B3PW91 gives Ca4TeSF4 (space group Cmmm) (-1.2% uniaxial strain along [010]) a strong-absorption edge at α = 10 × 10⁴ cm⁻¹ of 4.442 eV, a power reflection coefficient at 589 nm of 11.82 %, a 589 nm refractive index of 2.048, an extinction coefficient at 589 nm of 0.000, a 193 nm refractive index of 2.667 and an extinction coefficient at 193 nm of 1.248. HISS predicts that Sr4In2Zn6Sn3Ge5 (space group Fmm2) (+1.5% biaxial strain in the (001) plane, other dimensions held) has a theoretical E_gap of 0.00 eV. WC gives TaIrSi (space group Pnma, #62) an electronic density of states near the Fermi level (within about 0.4 eV) of 0.318 states/eV per atom. r2SCANh predicts that Ag2SiO3 (space group P212121) (-0.8% uniaxial strain along [010]) has a theoretical minimum vertical band gap of 1.738 eV. DFT-HSE06 gives CdHg3MgS5 (space group R3m, #160) (at 1.5 GPa) a theoretical E_gap of 1.06 eV. PET-OMat-S (machine-learned potential) predicts that LiMgCu12Al2 (space group Imm2, #44) (-1.6% biaxial strain in the (010) plane) has a volume per atom of 12.2 Å³ per atom. DFT-r2SCAN predicts that Au2InSn (space group R3m, #160) has a heat of formation of -0.14 eV atom⁻¹. DFT-r2SCAN predicts that rutile molybdenum dioxide (space group P42/mnm, #136) (-1.5% biaxial strain in the (110) plane) has a lattice strain perpendicular to the (110) planes of 0.746 %. PET-MAD-S 1.6 (machine-learned potential) gives Ca2SnO4 (space group Pbam) (+2% biaxial strain in the (100) plane) a volume per atom of 13.4 Å³ per atom. Measurements on unstrained Ca2SnO4 (Pbam) find a volume of 13.02 Å³/atom (diffraction). DFT-PBEsol predicts that Cr3AgO8 (space group C2/m) (remark: doubtful) has a highest spin magnetic moment among all atomic sites of 2.436 μ_B. DFT-HSE06 predicts that Si3GeC2 (space group Cmc21, #36) (+1% uniaxial strain along [100], other dimensions held) has a theoretical E_gap of 1.75 eV. PET-OMat-S (machine-learned potential) gives Ba5Al6 (space group P-6m2, #187) a softest optical mode frequency at q = 0 (negative if unstable) of 41.94 cm-1. DFT-HSE06 gives CaInVF6 (space group P312, #149) (+2% uniaxial strain along [0001]) a cell parameter a of 5.720 Å, a c-axis lattice parameter of 5.905 Å, a density of 3.174 g/cm^3, an avg. NN distance rNN of 2.087 Å, a shortest V–neighbor distance in the first coordination shell of 1.954 Å and a d_max from V to its first coordination shell of 1.954 Å. DFT-PBEsol predicts that LiPd2 (space group Fd-3m) has a heat of formation of -0.18 eV atom⁻¹. DFT-r2SCAN predicts that Pb4GaTaO8 (space group Cmmm, #65) has a harmonic mean of the directional hole effective masses of 0.554 m_0. MS-B86bl gives MoTlF6 (space group R-3, #148) an electronic density of states near the Fermi level (within about 0.2 eV) of 0.704 states/eV per atom, an electron spin polarization in an energy window around EF of 100 % and a highest spin magnetic moment among all atomic sites of 0.870 μ_B. DFT-HSE06 gives Ga2AlN3 (space group P3m1, #156) (-1% biaxial strain in the (0001) plane) a cell parameter a of 3.125 Å, a c-axis lattice parameter of 15.42 Å, a density of 5.306 g/cm^3, an avg. NN distance rNN of 1.907 Å, a shortest Al–neighbor distance in the first coordination shell of 1.888 Å and a d_max from Al to its first coordination shell of 1.897 Å. HSE06+D3 predicts that C28H26Si2 (space group P-1) has a cell parameter a of 6.118 Å, a unit cell dimension b of 6.834 Å, a c-axis lattice parameter of 16.20 Å, a density of 1.166 g/cm^3 and an avg. NN distance rNN of 1.178 Å. Measurements on C28H26Si2 (P-1) find a = 6.189, b = 6.82, c = 16.531 Å (single crystal, 296 K, single-crystal X-ray diffraction, on the paper's own axes). PET-MAD-S 1.6 (machine-learned potential) predicts that Zr2NbMo3 (space group R-3m, #166) has a bulk modulus B of 135 GPa. PBE+U predicts that Gd2Ni7AlP3 (space group I-4m2, #119) has a highest spin magnetic moment among all atomic sites of 6.880 μ_B. DFT-HSE06 predicts that Ni5PbAs (space group P4/mmm, #123) has a volume per atom of 13.1 Å³ per atom. DFT-r2SCAN predicts that hcp Mg (space group P63/mmc) (+3% biaxial strain in the (0001) plane) (remark: doubtful: the k-mesh, or the interpolation on it, may be too coarse) has a strain energy of 11.11 meV per atom and a ⟨σ∥⟩ (tension positive) of 2.615 GPa. AM05 predicts that NiAgAl2 (space group Fm-3m, #225) has a heat of formation of -0.28 eV atom⁻¹. DFT-HSE06 gives Cd5Zn2S6Se (space group R3m, #160) (-3% uniaxial strain along [0001]) a theoretical E_gap of 2.21 eV. DFT-PBEsol predicts that hexagonal ditantalum nitride (space group P-31m, #162) (+2.4% uniaxial strain along [1-100], other dimensions held) has an electronic density of states near the Fermi level (within about 0.2 eV) of 0.365 states/eV per atom, a strain energy of 11.00 meV per atom and a σ_uniaxial (tensile > 0) of 11.05 GPa. rev-vdW-DF2 predicts that arsenic monosulfide (space group C2/c, #15) (at 1.5 GPa) (remark: doubtful) has an effective mass of electrons of 0.53 m_0. MACE-MPA-0+D3(BJ) (machine-learned potential) predicts that Bi3SbS2Te4 (space group R3m, #160) has a volume per atom of 30.4 Å³ per atom. TM predicts that MgMn4Se2Te3 (space group I-4m2) (spins ferromagnetic) has a magnetic moment per atom of 2.00 μB/atom. DFT-PBEsol predicts that scheelite-type lutetium orthovanadate (-1.2% biaxial strain in the (110) plane) has an effective mass of electrons of 2.10 m_0. DFT-PBEsol gives BaPbSn2O6 (space group Amm2, #38) a volume per atom of 13.9 Å³ per atom. DFT-PBEsol predicts that Al6NP3As2 (space group Pm, #6) has a volume per atom of 19.1 Å³ per atom. DFT (LDA) gives VCuGa2 (space group P4/mmm) an electronic density of states near the Fermi level (within about 0.2 eV) of 0.361 states/eV per atom and a mean magnitude of the group velocity on the Fermi surface of 4.082 10⁵ m/s.